TaCo2 (space group Fd-3m), at 6 GPa by HSE06 -> magnetic moment 0.70 μB per atom
Ni5Au3 (space group Cmmm) by HSE06 (remark: doubtful: the cell isn't fully relaxed) -> magnetic moment 0.62 μB per atom
RbCoGaF6 (space group P312) by PBEsol -> magnetic moment 0.33 μB per atom
Cr3Fe5 (space group Cmmm), -1% biaxial strain in the (001) plane by mBEEF (remark: doubtful) -> magnetic moment 0.67 μB per atom
Ru2FeAl (space group Fm-3m), +1.6% biaxial strain in the (110) plane, other dimensions held by HSE06 (remark: not the ground state) -> magnetic moment 0.81 μB per atom
TaCrIr6 (space group P4/mmm) by r2SCAN+SOC -> magnetic moment 0.21 μB per atom
Na2AlNiO4 (space group P2/m) by r2SCAN0 (remark: not the ground state) -> magnetic moment 0.00 μB per atom
Ti2Ag (space group Cmmm) by PBEsol+SOC -> magnetic moment 0.24 μB per atom
CoPtAs (space group F-43m), lattice parameters set to CoNiAs values by r2SCAN -> magnetic moment 0.13 μB per atom
Np2Pt2In (space group P4/mbm) by PBEsol (remark: not the ground state) -> magnetic moment 1.47 μB per atom
VSnS2Se2 (space group C2/m) by rev-vdW-DF2 -> magnetic moment 0.09 μB per atom
TaCo2Ga (space group P4/mmm) by r2SCAN+SOC -> magnetic moment 0.51 μB per atom
KNiGaF6 (space group P312) by LAK -> magnetic moment 0.22 μB per atom
MnFePdNi9 (space group P4mm) by WC -> magnetic moment 0.98 μB per atom
TiMoCu4Ag2 (space group P-4m2) by r2SCAN -> magnetic moment 0.63 μB per atom
K3MnCl5 (space group I4/mcm), spins ferromagnetic by MGGAC -> magnetic moment 0.56 μB per atom
Fe4Ir (space group I4/m), (100) biaxial strain, ε = -1.2% by r2SCAN -> magnetic moment 2.32 μB per atom
Fe5CoRh2 (space group I4/mmm), -0.75% biaxial strain in the (001) plane by HSE06 -> magnetic moment 2.40 μB per atom
ScVTa2O8 (space group P2), (001) biaxial strain, ε = +3% by r2SCAN -> magnetic moment 0.17 μB per atom
K3NiO2 (space group P42/mnm) by LDA+SOC -> magnetic moment 0.17 μB per atom
MgMnRu2 (space group R-3m) by HSE06 -> magnetic moment 0.37 μB per atom
Co4PtPdNi2 (space group Cmmm), at 10 GPa by vdW-DF-cx -> magnetic moment 1.10 μB per atom
Gd2AgZn (space group P4/mmm), (001) biaxial strain, ε = +2% by PBEsol+U -> magnetic moment 3.73 μB per atom
Rh4Co5Ni (space group P-6m2) by MS-B86bl -> magnetic moment 1.14 μB per atom
Cs2CuMnI5Cl (space group Fmm2), ↑↑↓ spin order by r2SCAN -> magnetic moment 0.13 μB per atom
CrAlF6 (space group Fm-3m) by HSE06 -> magnetic moment 0.38 μB per atom
rock salt erbium phosphide, (110) biaxial strain, ε = +3.6% by r2SCAN (remark: not the ground state) -> magnetic moment 1.48 μB per atom
Gd2Cu2S5 (space group P42/m) by r2SCAN -> magnetic moment 1.52 μB per atom
B20 manganese monosilicide (space group P213) by OFR2 -> magnetic moment 0.50 μB per atom [lab value: saturation moment per atom = 0.2 μB (below Curie temperature)]
TiNbCo5Ni (space group Pmm2), on the lattice of TiNbCo5Al by LDA -> magnetic moment 0.02 μB per atom
half-Heusler ErNiSb, (110) biaxial strain, ε = +1% by HSE06 -> magnetic moment 1.00 μB per atom
Ca3Co2O6 (space group R-3c) by v2-sregTM -> magnetic moment 0.34 μB per atom [lab value: saturation moment per atom = 0.4364 μB (Ca3Co2O6-type chain structure, magnetization)]